Pt3Al (space group Pm-3m), -0.8% biaxial strain in the (110) plane by LDA => DOS near E_F (about ±0.2 eV) 0.640 states/eV per atom, avg. Fermi velocity v_F 4.008 10⁵ m/s, strain energy per atom 2.486 meV/atom, ⟨σ_∥⟩ (tension positive) -3.637 GPa
Sr2AlAu (space group Amm2) by GGA-PBEsol => B_0 34 GPa
SrZrO3 (space group R-3c) by LDA => volume per atom 13.5 A^3/atom [experiment: SrZrO3 (Pnma): volume 13.79 Å³/atom (diffraction)]
NiAl (space group P213) by HSE06 (remark: without LO-TO splitting) => highest Γ-point phonon frequency 389 1/cm
Zr4GaGeC2 (space group P-6m2) by GGA-PBEsol => volume per atom 16.4 A^3/atom
ZrNb3C3 (space group R3m), at a pressure of 4.5 GPa by GGA-PBEsol => wavenumber of the lowest-lying optical phonon at the Brillouin zone centre (negative if imaginary) 76.90 1/cm
Zr2Ge (space group I4/mcm) by GGA-PBEsol => volume per atom 19.4 A^3/atom
Sr2AlO4 (space group I4/mmm) by WC => formation energy from the elements -2.99 eV/atom
TaZr2W3C3 (space group P3m1) by PET-OMat-S (machine-learned potential) => wavenumber of the lowest-lying optical phonon at the Brillouin zone centre (negative if imaginary) 38.99 1/cm
SrNi2Si (space group R-3m) by HSE12 => wavenumber of the lowest-lying optical phonon at the Brillouin zone centre (negative if imaginary) 77.60 1/cm
Ca2Pd2In (space group Immm) by r²SCAN => dimensionless electron–phonon coupling λ_el-ph 0.325, electron mean free path (EMFP) at 300 K 9.608 nm
Cu3C (space group P6322) by LDA => volume per atom 10.4 A^3/atom
VW2CN2 (space group Amm2) by GGA-PBEsol => calculated energy gap 0.00 eV
Cd4MgZnSe5Te (space group Cm), (001) in-plane biaxial strain of -3% by HSE06 => longest Se–neighbour distance in the first coordination sphere 2.684 Å, strain along the (001) plane normal 3.212 %
Al3B2P5 (space group Imm2) by PET-OMat-S (machine-learned potential) => volume per atom 16.8 A^3/atom
Cu2Al2SeS3 (space group C2), +2% uniaxial strain parallel to [010] by HSE06 => wavenumber of the lowest-lying optical phonon at the Brillouin zone centre (negative if imaginary) 73.70 1/cm